DFT results

Calculations on Fe2CoNiB4 [Pm, #6] (2/2 superlattice) with GGA-PBE yield an atomic volume of 7.9 Å³ per atom.
With PBE+rVV10L, we obtain for ordered W0.5Mo0.5Se0.5S0.5Te [P3m1, #156] (1/1 superlattice) an atomic volume of 22.2 Å³ per atom.
Calculations on RbLaHfZrO6 [Amm2, #38] (2/2 superlattice) with GGA-PBE yield an atomic volume of 14.5 Å³ per atom.
Calculations on BaNi2AsP [Cmmm, #65] (1/1 superlattice) with GGA-PBE yield an atomic volume of 19.7 Å³ per atom.
With MEAM (force field), we obtain for L10 CuNi [P4/mmm] (1 + 1 superlattice) an atomic volume of 11.4 Å³ per atom.
With SevenNet-l3i5 (machine-learned potential), we obtain for ZrSnHf2O8 [Cmmm, #65] (2/2 superlattice) an atomic volume of 12.9 Å³ per atom.
With GGA-PBE, we obtain for FeCoPtNi [Pmmm, #47] an atomic volume of 12.5 Å³ per atom.
With GGA-PBE, we obtain for ordered SrTe0.25Se0.75 [Pm-3m, #221] an atomic volume of 33.0 Å³ per atom.
Calculations on WSiGe [Cmmm] (1 + 1 superlattice) with PET-MAD-S 1.6 (machine-learned potential) yield an atomic volume of 14.2 Å³ per atom.
With GGA-PBE, we obtain for ordered MgS0.25Se0.25Te0.5 [P4mm, #99] an atomic volume of 23.3 Å³ per atom.
Calculations on ordered TiPtGe0.5Si0.5 [P-4m2, #115] with PET-MAD-S 1.6+D3(BJ) (machine-learned potential) yield an atomic volume of 16.9 Å³ per atom.
Calculations on KSnP [P63mc, #186] with GGA-PBEsol yield an atomic volume of 28.8 Å³ per atom.
With PET-MAD-S 1.6+D3(BJ) (machine-learned potential), we obtain for Zn2GeSe2S2 [Fmm2, #42] (1/1 superlattice) an atomic volume of 22.4 Å³ per atom.
Calculations on In4AlGaN6 [Pc, #7] (2/2 superlattice) with PET-OMAD-S+D3(BJ) (machine-learned potential) yield an atomic volume of 13.7 Å³ per atom.
Calculations on ZnCdHg2S4 [Pm] (1 + 1 superlattice) with GGA-PBEsol yield an atomic volume of 23.6 Å³ per atom.
With LDA, we obtain for ordered GeS0.25Se0.75 [Pm, #6] an atomic volume of 21.0 Å³ per atom.
Calculations on ordered Ga0.5Al0.25In0.25P [P-42m, #111] (1/1 superlattice) with GFN1-xTB (tight binding) yield an atomic volume of 22.9 Å³ per atom.
With GGA-PBE, we obtain for PdRuNi2Ge2Si2 [Pm, #6] (1/1 superlattice) an atomic volume of 14.0 Å³ per atom.
With PET-MAD-S 1.6+D3(BJ) (machine-learned potential), we obtain for ScInGaN3 [Imm2, #44] an atomic volume of 11.0 Å³ per atom.
Calculations on In2AlGaN2As2 [Pmm2] (1 + 1 superlattice) with GGA-PBE yield an atomic volume of 19.1 Å³ per atom.
Calculations on TiNbMo2 [C2/m, #12] with MACE-MPA-0 (machine-learned potential) yield an atomic volume of 16.4 Å³ per atom.
With PET-OMat-S (machine-learned potential), we obtain for GeSi2 [I41/amd, #141] an atomic volume of 21.4 Å³ per atom.
With GGA-PBE, we obtain for FeMo [P4/nmm, #129] (2/2 superlattice) (remark: not the ground state) an atomic volume of 13.7 Å³ per atom.
Calculations on CdAg [P-3m1, #164] (2/2 superlattice) with GGA-PBE yield an atomic volume of 19.8 Å³ per atom. In the lab, CdAg (Pm-3m) shows a volume of 18.46 Å³/atom (diffraction).